First-principles data

According to DFT-PBEsol, tellurium trioxide (TeO₃) (R3̄c, no. 167) (-1% (0001) biaxial strain) has a volume of 12 A^3/atom. Measurements on unstrained TeO3 (R-3c) find a volume of 11.35 Å³/atom (diffraction).

At the rVV10 level, BiAsSeTe2 (R-3m) shows a volume of 31 A^3/atom.

At the DFT-PBEsol level, Ag₂SnSeTe₂ (Cmc2₁, no. 36) shows a volume of 30 A^3/atom.

At the vdW-DF2 level, SnSi₃O₈ (Cmmm, no. 65) shows a volume of 9 A^3/atom.

According to PET-MAD-S 1.6+D3(BJ) (machine-learned potential), 1T-SnSe2 (P-3m1) has a volume of 26 A^3/atom. In the lab, it shows a volume of 25.74 Å³/atom (diffraction).

According to SevenNet-l3i5 (machine-learned potential), Rb₂MgGeO₄ (I4̄, no. 82) has a volume of 17 A^3/atom.

According to PET-OMat-S (machine-learned potential), Co₂AlSi₂ (P3̄m1, no. 164) (+1% (0001) biaxial strain) has a volume of 13 A^3/atom.

According to DFT (LDA), LuH2I (R-3m) has a volume of 16 A^3/atom.

According to HSE12+SOC, LaRhC₂ (Amm2, no. 38) has a volume of 15 A^3/atom.

According to HSE12s+SOC, CaScGa (P4/nmm, no. 129) has a volume of 27 A^3/atom.

According to DFT-r2SCAN, Zn₃Sn₂SiP₆ (C2, no. 5) has a volume of 21 A^3/atom.

At the r2SCAN+D3(BJ) level, YInGaAlSb4 (Pm) shows a volume of 33 A^3/atom.

At the HSE06+D3(BJ) level, NbSnS₂Se₂ (P6̄m2, no. 187) (1.5 GPa) shows a volume of 20 A^3/atom.

At the vdW-DF-C09 level, Na₂Al₂PoTe₃ (Fmm2, no. 42) shows a volume of 29 A^3/atom.

At the DFT-PBEsol level, LuScCu₄O₈ (I4̄, no. 82) shows a volume of 10 A^3/atom.

According to DFT-PBEsol, Rb₃ICl₂F₆ (C2/m, no. 12) has a volume of 27 A^3/atom.

According to DFT-r2SCAN, BaPtZn₂Sn (I4mm, no. 107) has a volume of 23 A^3/atom.

At the DFT-PBEsol level, scandia (Sc₂O₃) (P4̄2₁c, no. 114) shows a volume of 14 A^3/atom. In the lab, Sc2O3 (Ia-3) shows a volume of 11.80 Å³/atom (diffraction).

According to DFT-r2SCAN, NbFeAs (F4̄3m, no. 216) has a volume of 15 A^3/atom.

At the DFT-r2SCAN level, LaSeS (Cm, no. 8) shows a volume of 28 A^3/atom.

At the r2SCAN-L level, antimony(V) sulfide (Sb₂S₅) (C2/c, no. 15) shows a volume of 25 A^3/atom.

At the PET-OMAD-S (machine-learned potential) level, InGa₂As₂P (Cm, no. 8) shows a volume of 24 A^3/atom.

According to PET-OMat-S (machine-learned potential), HgBe₃S₂Se₂ (Pmm2, no. 25) has a volume of 19 A^3/atom.

At the SCAN level, YPt₂Al (R3̄m, no. 166) shows a volume of 19 A^3/atom.

At the SOGGA level, CsNaO2Cl (Cm) shows a volume of 22 A^3/atom.

According to r2SCAN+rVV10, WMnFeAl (F4̄3m, no. 216) (+2% (001) biaxial strain) has a volume of 13 A^3/atom.

At the DFT-r2SCAN level, Zn₆S₅Te (Cm, no. 8) (ε_[010] = -1%, uniaxial) shows a volume of 21 A^3/atom.

According to DFT-PBEsol, V₂Mo (Fmmm, no. 69) has a volume of 14 A^3/atom.

According to DFT-HSE06, ZnMn₃Te₄ (R3m, no. 160) (remark: not the ground state) has a volume of 32 A^3/atom.

At the DFT-HSE06 level, Zr₆Ta₃Ir₂Rh (Cmmm, no. 65) (+1.5% (100) biaxial strain) shows a volume of 19 A^3/atom.

At the rSCAN level, Ta₂WTi (Fm3̄m, no. 225) shows a volume of 17 A^3/atom.

According to PET-OMat-S (machine-learned potential), Ti₃Ag (Pm3̄n, no. 223) (-3% (001) biaxial strain) has a volume of 16 A^3/atom. Experiment gives unstrained Ti3Ag (P4/mmm) a volume of 17.31 Å³/atom (diffraction).